Simulation summary

beta-brass (CuZn) was studied in optB88-vdW, where its cell length a equals 2.961 Å. In experiments on CuZn (Pm-3m), a = 2.94 Å (β', B2, phase below 450 °C).
Within HSEsol, ZrW2O8 (space group P213, #198) is found to have a V/N of 17 A^3/atom. Measurements on it find a volume of 17.44 Å³/atom (diffraction).
rhombohedral Sb was studied in rev-vdW-DF2, where its elastic tensor component C33 equals 42.2 GPa, its elastic tensor component C44 equals 33.7 GPa and its elastic tensor component C66 equals 35.8 GPa. Measurements on Sb (R-3m) find a C33 of 42.7 GPa (trigonal, single crystal, 298 K, adiabatic), a C44 of 39.5 GPa (single crystal, 298 K) and a C66 of 34.2 GPa (single crystal, ultrasonic pulse echo).
Within rev-vdW-DF2, uvarovite (Ca3Cr2Si3O12) is found to have a cell length a of 12.029 Å. In the lab, it shows a = 11.996 Å (uvarovite, synthetic end member).
Within PBE+D3, L12 YbIn3 is found to have a V/N of 24 A^3/atom. In the lab, it shows a volume of 24.51 Å³/atom (diffraction).
Within HSEsol, CsCl-type TiCo is found to have a bulk modulus B of 162 GPa. As measured, it has a bulk modulus of 154 GPa.
Within HSEsol, NaYTe4O10 (space group P42/nbc, #133) is found to have a calculated direct gap E_g^dir of 4.54 eV.
Within MS2, orthorhombic perovskite NdScO3 is found to have a V/N of 13 A^3/atom. As measured, NdScO3 (Pnma) has a volume of 12.91 Å³/atom (diffraction).
CuFeS2 (space group I-42d) was studied in DFT (PBEsol), where its V/N equals 17 A^3/atom. When it is measured, the volume is 18.22 Å³/atom (diffraction).
Within hybrid DFT (HSE06), CuF (space group F-43m, #216) is found to have a magnetization M of 0.0 μB per atom.
hcp Y (space group P63/mmc) was studied in LAK, where its bulk modulus B equals 43 GPa. Experimentally, it has a bulk modulus of 41 GPa (hcp).
Cr2O3 (space group R-3c) (on the r2SCAN+U structure) was studied in G0W0@HSE06, where its calculated energy gap equals 4.9 eV. Measurements on Cr2O3 (R-3c) find a band gap of 3.3 eV (mostly optical).
Within DFT (r2SCAN), half-Heusler TiCoSb is found to have a magnetization M of 0.0 μB per atom.
gamma-TiAl (space group P4/mmm) was studied in vdW-DF3-opt2, where its cell length a equals 2.803 Å and its c-axis lattice parameter equals 4.055 Å. In the lab, TiAl (tetragonal P4/mmm) shows a = 2.831, c = 4.067 Å (phase in multiphase Ta-doped Ti-Al alloy, XRD Rietveld refinement).
InVO4 (space group Cmcm, #63) was studied in DFT (PBE), where its heat of formation equals -2.1 eV per atom.
Within DFT (PBE), cristobalite-type BPO4 (space group I-4) is found to have a heat of formation of -2.3 eV per atom.